Simulation summary

1. In3Ga4PAs6 (Cm): PBEsol+D3 calculated bandgap 0.2 eV
2. LaF3 (No. 194), +2% strain along [0001], no Poisson relaxation: GW (G₀W₀@PBEsol) calculated bandgap 10.6 eV [expt.: unstrained LaF3 (P-3c1): optical gap = 10.1 eV (295 K, synchrotron VUV absorption edge)]
3. La2ScAlO6 (No. 12): PBEsol0 calculated bandgap 6.2 eV
4. RhPdIn2 (No. 123), initial structure: P4/mmm, variant 1: LAK calculated bandgap 0.0 eV
5. AlSe2 (No. 1), with the lattice vectors of GaSe2: HSE06 calculated bandgap 2.0 eV
6. Hg2Pt2Ga (P4/mbm): vdW-DF2 calculated bandgap 0.0 eV
7. Sr2MgCl6 (No. 12): HSE06+D3(BJ) calculated bandgap 5.7 eV
8. Ta2MoOs (No. 225), (111) biaxial strain, ε = +3%: AM05 calculated bandgap 0.0 eV
9. ordered Mg0.2Hg0.8S (No. 156), P3m1 ordering, 10% unlike pairs: HSE06 calculated bandgap 0.7 eV
10. SeTe (No. 12), (001) in-plane biaxial strain of +2%, no out-of-plane cell relaxation: LDA (remark: doubtful: it relaxed to a cell whose proportions differ from the given one's by over 8%) calculated bandgap 0.0 eV [expt.: unstrained Se0.5Te0.5 (alloy, P3121): optical gap = 0.75 eV (approximate, nominal composition, optical absorption)]
11. Tl2GeBr3Cl2I (No. 8), with the lattice vectors of Cs2GeBr3Cl2I: HSE06 calculated bandgap 1.8 eV
12. Pb4SnSeTe4 (I4/mmm): vdW-DF-cx calculated bandgap 0.4 eV
13. ordered AlTe0.5S0.5 (No. 123): HSEsol calculated bandgap 0.0 eV
14. NbMoW4CN5 (Pm): HSEsol calculated bandgap 0.0 eV
15. Ti (P6/mmm), +1% uniaxial strain along [0001], other dimensions held: HSE12s calculated bandgap 0.0 eV [expt.: unstrained Ti (hexagonal): band gap = 0 eV (a metal, no gap)]
16. RuRh2In3 (No. 123): AM05 calculated bandgap 0.0 eV